Crystal	Symmetry	System	Method	Remark	Result	experimental value
Au3Cu	Pm-3m	-1% biaxial strain in the (110) plane	DFT-r2SCAN	-	cell volume per atom 16 Å³ per atom	unstrained Au3Cu (Pm-3m): volume = 15.76 Å³/atom (diffraction)
ordered PbSe0.25Te0.75	P4/mmm	-	DFT-PBEsol	without LO-TO splitting	top zone-centre optical mode 113 cm-1	-
InGa4N5	R3m	-	DFT-PBEsol	-	single-crystal elastic constant C13 87.91 GPa; single-crystal elastic constant C33 365.0 GPa; single-crystal elastic constant C44 73.35 GPa; Voigt-Reuss-Hill Poisson ratio ν_VRH 0.282; Vickers hardness H_V from an empirical formula 13.32 GPa; v_L (polycrystal) 6.771 km s⁻¹	-
BaN2Sr4Te2	C2/m	-	MS-B86bl	-	cell volume per atom 33 Å³ per atom	-
SnGe2Pb2	Imm2	-	DFT-r2SCAN	-	E_form 0.2 eV atom⁻¹	-
CsF5RbSb	Amm2	-1.6% biaxial strain parallel to (100)	DFT-PBEsol	-	low-frequency dielectric constant 8	-
IrMoNiW	Pmmm	-	DFT-r2SCAN	-	density of electronic states g(E) within roughly 0.2 eV on either side of the Fermi level 0.620 states/eV per atom; avg. Fermi velocity v_F 4.372 10⁵ m/s	-
ordered Ba0.25Sr0.5Ca0.25O	Cmmm	-	DFT-r2SCAN	without LO-TO splitting	top zone-centre optical mode 436 cm-1	-
CoPSe	P213	lattice parameters set to RhPSe values	HSEsol+SOC	-	computed min. direct gap 1.944 eV	-
VAu4	C2/m	-	r2SCAN+SOC	-	net magnetic moment μ 0.0 Bohr magnetons per atom	VAu4 (Ni4Mo type, I4/m): saturation moment per atom = 0.184 μB
YZn	Cmcm	-	DFT-PBEsol	-	cell volume per atom 22 Å³ per atom	YZn (Pm-3m): volume = 22.90 Å³/atom (diffraction)
Al3AsSb2	Imm2	-	PET-OMat-S (machine-learned potential)	-	elastic-constant Debye temperature T_D 306.2 K	-
InGaS2Se	Cmc21	-2.25% uniaxial strain along [010], other dimensions held	SevenNet-0+D3(BJ) (machine-learned potential)	-	lowest zone-centre optic mode frequency (negative when imaginary) 30.62 cm-1	-
ordered CaCuAs0.5Sb0.5	P-6m2	-	DFT-PBEsol	-	cell volume per atom 21 Å³ per atom	-
ordered Sn0.125Ge0.125Si0.75	Amm2	-	GFN1-xTB (tight binding)	-	cell volume per atom 23 Å³ per atom	-
V4CN	C2/m	-	PET-OMat-S (machine-learned potential)	-	lowest zone-centre optic mode frequency (negative when imaginary) 204.2 cm-1	-